Simulation summary

1. tin dioxide, 2D form: PBE average in-plane Young's modulus of the sheet 117.3 N/m
2. PbLi2GeS4 in #82, -2% equibiaxial strain in (001): PBEsol a-axis lattice constant 5.644 angstrom, cell length c 11.75 angstrom, mass density 3.743 g cm⁻³, nearest-neighbor distance averaged over all atoms 2.364 angstrom, d_min(Li–first shell) 2.434 angstrom, maximum distance from Li to its first-shell neighbors 2.516 angstrom [experimental value: unstrained PbLi2GeS4 (tetragonal, I-42m): density 4.244 g/cm³ (173 K, calculated from X-ray cell)]
3. Li2TaSbO6 in R-3: CHGNet 0.3.0 (machine-learned potential) volume 10.9 Å3/atom
4. ZrSc2As2Se2 in #47, -2% equibiaxial strain in (001): PBE density of states within about 0.2 eV of the Fermi energy 0.370 states/eV per atom
5. Cu4CoNiSn2 in Amm2, -2.4% uniaxial strain along [001]: PBE density of states within about 0.2 eV of the Fermi energy 0.573 states/eV per atom, elastic strain energy 3.687 meV atom⁻¹, σ (uniaxial, tension positive) -3.303 GPa
6. GaAlNP in Pmm2, -1% biaxial strain in the (010) plane: MACE-MPA-0 (machine-learned potential) volume 15.2 Å3/atom
7. WMo3S6Se2 in Pm, -0.5% uniaxial strain along [010]: GW (G0W0@PBE) computed minimum direct band gap 1.867 eV
8. VZrSiGe in #25, -1.2% equibiaxial strain in (001): vdW-DF-cx volume 16.1 Å3/atom
9. MoW in #166: WC (remark: doubtful: it includes the strain energy of another functional's geometry) energy relative to the CsCl-type phase 406.9 meV atom⁻¹
10. AgCuHgI4 in P222, +2% biaxial strain in the (001) plane: PET-MAD-S 1.6 (machine-learned potential) elastic strain energy 1.920 meV atom⁻¹, half-trace of the in-plane stress tensor (compression negative) 0.422 GPa
11. PtRh in #166, -1.6% equibiaxial strain in (0001): LDA computed band gap 0.00 eV
12. NbTaCN in #123: BLYP volume 11.5 Å3/atom
13. FeZnAsCl in Cm: LDA (remark: doubtful) density of states within about 0.4 eV of the Fermi energy 0.929 states/eV per atom
14. 1T-molybdenum disulfide: r2SCAN+rVV10 density of states within about 0.2 eV of the Fermi energy 0.401 states/eV per atom, energy relative to the R3m phase 292.3 meV atom⁻¹
15. B2 CoGa in Pm-3m: PBE volume 12.1 Å3/atom [experimental value: volume 11.98 Å³/atom (diffraction)]
16. CoFeCr2O6 in #146, +1% equibiaxial strain in (11-20): PBE0 maximum atom-resolved spin moment 4.026 Bohr magnetons
17. PbFCl-type SrFCl: PBEsol computed band gap 6.15 eV
18. Pd5NiGe2Si in #6: MACE-MPA-0 (machine-learned potential) (remark: without LO-TO splitting) highest phonon wavenumber at q = 0 (without LO–TO splitting) 334 1/cm
19. ZnMgTe2 in #156, -1% equibiaxial strain in (0001): LDA volume 29.6 Å3/atom
20. SnSi3 in #164, -1.5% equibiaxial strain in (10-10): PET-OMat-S (machine-learned potential) volume 23.4 Å3/atom
21. RuVO4 in Cmmm: PBE volume 10.2 Å3/atom
22. boron thiophosphate in #23, +2.4% equibiaxial strain in (001): PBEsol+D3 (remark: without LO-TO splitting) highest phonon wavenumber at q = 0 (without LO–TO splitting) 725 1/cm
23. ZrWS3Te in #187: PBE+D3(BJ) mass density 6.746 g cm⁻³, nearest-neighbor distance averaged over all atoms 2.584 angstrom, a-axis lattice constant 3.313 angstrom, cell length c 25.84 angstrom, mean bond length between the Zr site and its 6 nearest neighbours 2.723 angstrom
24. molybdenum: LDA (VWN) density of states within about 0.2 eV of the Fermi energy 0.641 states/eV per atom, Fermi-surface average of vF 7.828 10⁵ m/s
25. zirconium titanate in #119: revPBE computed band gap 2.31 eV [experimental value: ZrTiO4 (alloy, Pbcn): band gap 3.65 eV (diffuse reflectance at room temperature)]
26. TaNbMo2P4 in Amm2, +1.5% biaxial strain in the (001) plane: r2SCAN volume 15.4 Å3/atom
27. Al2PAs in #31, +0.8% equibiaxial strain in (001): GFN1-xTB (tight binding) volume 21.7 Å3/atom
28. FeZrRbAs2 in #119, treated as non-magnetic: PBEsol volume 23.5 Å3/atom
29. ZnPtSeTe in #123: optB88-vdW density of states within about 0.2 eV of the Fermi energy 0.354 states/eV per atom, Fermi-surface average of vF 9.502 10⁵ m/s
30. Nb3Ta2N5 in #12: r2SCAN+SOC (remark: doubtful: it includes the strain energy of another functional's geometry) E_form -1.11 eV atom⁻¹
31. HZO in #59, uniaxial strain ε = +1% along [010]: PBE volume 11.4 Å3/atom
32. CuRuTi2 in #11: PET-OMat-S (machine-learned potential) E_form -0.21 eV atom⁻¹